Simulation summary

[HSE06] Rb2PtC2 (space group P-3m1): volume = 26.7 Å³/atom; vs lab value: volume = 26.08 Å³/atom (diffraction)
[WC] Mg4LaAg (space group P4/mmm, tetragonal): volume = 23.1 Å³/atom